Calculated properties

W(110) with 25% of its top-layer atoms replaced by Ni was studied in DFT-PBEsol (remark: the added element's arrangement is assumed), where its vacuum work function equals 4.73 eV.
Within r2SCAN+rVV10 on rescaled PBEsol geometries, the crystal surface cut parallel to the (7 -1 1) plane of Cu (Fm-3m) (unreconstructed (100) vicinal) (remark: not checked against measurements) is found to have a vacuum work function of 4.54 eV.
a (001)-oriented ZrSi2 surface (Cmcm) (axes: 3.7 × 14.8 × 3.7 Å) was studied in r2SCAN+rVV10//rev-vdW-DF2 (remark: not checked against measurements), where its vacuum work function equals 4.41 eV. As measured, ZrSi2 (Cmcm) has a work function of 3.9 eV.
Within DFT-PBEsol, Al(111) with 25% of its top-layer atoms replaced by Zn (remark: the added element's arrangement is assumed) is found to have a vacuum work function of 4.04 eV.
Within r2SCAN+rVV10//rev-vdW-DF2, a (0001)-oriented NbSi2 surface (P6422) (remark: not checked against measurements) is found to have a vacuum work function of 4.15 eV. In the lab, NbSi2 (P6222) shows a work function of 4.19 eV (298 K).
Within rev-vdW-DF2, a (211)-oriented CuAl2 surface (I4/mcm) (outer planes as cut: Cu/Cu/Al/Al at depths of 0.0/1.2/1.4/1.7 Å, axes: 6.0 × 6.0 × 4.9 Å) (remark: not checked against measurements) is found to have a vacuum work function of 4.29 eV.
Within optB88-vdW//rev-vdW-DF2, the (102) surface of Ni2Si (Pnma) (outer planes as cut: Ni/Si/Si/Si at depths of 0.0/0.2/0.3/0.4 Å, axes: 5.0 × 3.7 × 7.0 Å) (remark: not checked against measurements) is found to have a vacuum work function of 4.90 eV. In the lab, Ni2Si (Pnma) shows a work function of 4.9 eV.
a (101)-oriented Rh2Si surface (Pnma) (outer planes as cut: Rh/Rh/Rh/Si at depths of 0.0/0.2/0.4/0.7 Å, number 1 by rising energy of 2 such terminations, which differ deeper down, axes: 5.5 × 3.9 × 7.4 Å) was studied in rev-vdW-DF2 (remark: not checked against measurements), where its vacuum work function equals 4.85 eV.
Within r2SCAN+rVV10, Ru(0001) with 25% of its top-layer atoms replaced by Sb (remark: the slab's magnetism may be an artefact; the added element's arrangement is assumed) is found to have a vacuum work function of 4.60 eV.
Within LDA on rescaled PBEsol geometries, the (210) surface of RuAl (Pm-3m) (unreconstructed, vicinal to (110), second lowest-energy edge termination in PBEsol at midway chemical potentials, whose least coordinated atom is Ru with 8 neighbours, with 0.5 fewer Al atoms per period than the crystal and its terraces would have) (remark: not checked against measurements) is found to have a vacuum work function of 4.74 eV.
a (10-11)-oriented VSi2 surface (P6222) (outer planes as cut: Si/Si2/Si/VSi at depths of 0.0/0.6/1.2/1.7 Å) was studied in rev-vdW-DF2 (remark: not checked against measurements), where its vacuum work function equals 5.14 eV. As measured, VSi2 (P6222) has a work function of 3.2 eV (298 K).
a (210)-oriented Mo3Si surface (Pm-3n) (outer planes as cut: Si/Mo/Mo4Si/Mo at depths of 0.0/0.5/1.1/1.6 Å) was studied in r2SCAN+rVV10//rev-vdW-DF2 (remark: not checked against measurements), where its vacuum work function equals 4.56 eV.
a (111)-oriented Mo3Al surface (Pm-3n) (outer planes as cut: Mo3/Al/Mo3/Al at depths of 0.0/0.7/1.4/2.1 Å) was studied in RPBE//rev-vdW-DF2 (remark: not checked against measurements), where its vacuum work function equals 3.86 eV.
Ir(111) with 25% of its top-layer atoms replaced by Pb was studied in RPBE (remark: the added element's arrangement is assumed), where its vacuum work function equals 3.99 eV.
Mo(110), with half a layer of O in threefold hollows (2×1) was studied in r2SCAN+rVV10, where its vacuum work function equals 5.17 eV.
The (110) surface of NiSi2 (fluorite structure, unreconstructed, terrace ending in a whole Si-Ni-Si layer, vicinal to (111), third lowest-energy edge termination in PBEsol at midway chemical potentials, whose least coordinated atom is Si with 3 neighbours, with 1 more Si atom per period than the crystal and its terraces would have) was studied in r2SCAN+rVV10 on rescaled PBEsol geometries (remark: not checked against measurements), where its vacuum work function equals 5.05 eV.
a (210)-oriented NiAl surface (Pm-3m) (vicinal of (110), no reconstruction, 2nd-lowest-energy step termination at mid-range μ in PBEsol, lowest CN = 8 (Ni), Al step excess of −0.5 atoms per period over bulk and terrace contributions) was studied in DFT-PBEsol (remark: not checked against measurements), where its vacuum work function equals 4.64 eV. Measurements on NiAl (CsCl structure (B2), Pm-3m) find a work function of 4.81 eV ((110) face, photoemission low-energy cutoff).
a (201)-oriented NiSi surface (Pnma) (outer planes as cut: Si/Si/Ni/Si at depths of 0.0/0.3/0.6/0.8 Å, axes: 5.2 × 3.4 × 5.6 Å) was studied in RPBE//rev-vdW-DF2 (remark: not checked against measurements), where its vacuum work function equals 4.66 eV. Measurements on NiSi (Pnma) find a work function of 4.84 eV (approximate value).
Within RPBE//rev-vdW-DF2, a (10-12)-oriented TaSi2 surface (P6422) (outer planes as cut: TaSi/Ta/TaSi/Si at depths of 0.0/0.5/0.9/1.3 Å) (remark: not checked against measurements) is found to have a vacuum work function of 3.79 eV. In the lab, TaSi2 (P6422) shows a work function of 4.75 eV.
Within RPBE//rev-vdW-DF2, a (111)-oriented RhAl surface (Pm-3m) (outer planes as cut: Al/Rh/Al/Rh at depths of 0.0/0.9/1.7/2.6 Å) (remark: not checked against measurements) is found to have a vacuum work function of 4.38 eV.
Within optB88-vdW//rev-vdW-DF2, a (201)-oriented RhSi surface (Pnma) (outer planes as cut: Si/Rh/RhSi/RhSi at depths of 0.0/0.3/0.6/1.6 Å, axes: 5.6 × 3.1 × 6.4 Å) (remark: not checked against measurements) is found to have a vacuum work function of 4.90 eV.
The crystal surface cut parallel to the (3 -1 1) plane of TiN (Fm-3m) (unreconstructed stepped surface with (100) terraces, edge termination favoured by PBEsol at midpoint chemical potentials, minimum coordination number 3 (on N), N-enriched by 0.5 atoms per period vs. bulk and terraces) was studied in RPBE on rescaled PBEsol geometries (remark: not checked against measurements), where its vacuum work function equals 4.34 eV.
Within r2SCAN+rVV10//rev-vdW-DF2, the (111) surface of TiSi2 (Fddd) (outer planes as cut: Si/Si/Si/Ti at depths of 0.0/0.3/1.2/1.5 Å, axes: 4.8 × 8.3 × 8.5 Å) (remark: not checked against measurements) is found to have a vacuum work function of 5.05 eV. As measured, TiSi2 (Fddd) has a work function of 3.95 eV.
a (101)-oriented HfSi surface (Pnma) (outer planes as cut: Hf/HfSi/Si/Si at depths of 0.0/1.1/1.5/2.3 Å, axes: 6.9 × 3.8 × 5.2 Å) was studied in RPBE//rev-vdW-DF2 (remark: not checked against measurements), where its vacuum work function equals 3.06 eV.